Computed values

crystal & symmetry & functional & mean atomic volume [Å3/atom] & expt. \\
\hline
HfV₁₀O₂₇ & #1 & HSE06 & 20 & - \\
YZr₃N₄ & #166 & r2SCAN & 13 & - \\
GaTi₃₆O₁₈ & #156 & r2SCAN & 12 & - \\
Na₂₀Ag₃BiGe₈Se₂₈ & #3 & HSEsol & 25 & - \\
thallium niobate (TlNbO₃) & #99 & r2SCAN & 16 & - \\
ZnAl & #187 & r2SCAN & 15 & - \\
Ti₂RuPd₂ & #139 & r2SCAN & 15 & - \\
MgZnSn2As4 & I-4 & r2SCAN & 26 & - \\
NaCa₂YO₄ & #141 & r2SCAN & 14 & - \\
NiPd₆Bi₄Te₄ & #156 & r2SCAN & 23 & - \\
Rh2O3(III)-type indium oxide & - & r2SCAN+rVV10 & 12 & In2O3 (R-3c): volume 12.61 Å³/atom (diffraction) \\
Ca₂MgV₄Si₈O₂₂F₂ & #12 & r2SCAN+U & 12 & - \\
Cs₂NaYBr₆ & #14 & r2SCAN & 36 & Cs2NaYBr6 (Fm-3m): volume 36.12 Å³/atom (diffraction) \\
AgFeO₃ & #62 & r2SCAN+U & 11 & - \\
CaMgS2 & I41/amd & r2SCAN & 20 & - \\
CsRbTlAlO4 & I-4 & r2SCAN & 19 & - \\
RbPtGa₂ & #166 & r2SCAN+rVV10 & 29 & - \\
Cr2RhO6 & P42/mnm & r2SCAN & 10 & - \\
Lu2S3 & R-3m & rev-vdW-DF2 & 24 & - \\
ScInO₃ & #73 & r2SCAN & 13 & - \\
Y₂Zr₅O₁₂S & #11 & r2SCAN+rVV10 & 12 & - \\
LiMgZnBeScSe₅ & #6 & r2SCAN & 21 & - \\
CaZn(CO3)2 & P-4 & PBE0 & 16 & - \\
ordered Ga₀.₅Al₀.₅Ge₀.₇₅Si₀.₂₅Se & #160 & r2SCAN+rVV10 & 24 & - \\
chromium tantalate (CrTaO₄) & #65 & r2SCAN+U & 11 & - \\
Hf₈N & #10 & r2SCAN & 20 & - \\
TaWB₂ & #38 & r2SCAN & 11 & - \\
double perovskite La₂MgZrO₆ & - & r2SCAN & 13 & - \\
TlAl7Cr8Sb8O48 & Cmm2 & r2SCAN+U & 10 & - \\
BiInF₆ & #26 & r2SCAN+rVV10 & 12 & - \\
MoTeO6 & C2/c & r2SCAN+U & 12 & - \\
NaNi₃₄Zn₂₃GaGe₅ & #65 & r2SCAN & 12 & - \\